Formula  Space group  System  Theory  Theoretical band gap [eV]  experiment
WSSe  P-3m1  +1.2% biaxial strain in the (0001) plane  optB88-vdW  0.71  WSSe (P3m1): optical gap 1.9 eV (film, 1 layer, 0 K, photoluminescence)
MoAsF  R3m  +0.75% uniaxial strain along [1-100]  GW (G0W0 from PBE)  1.52  -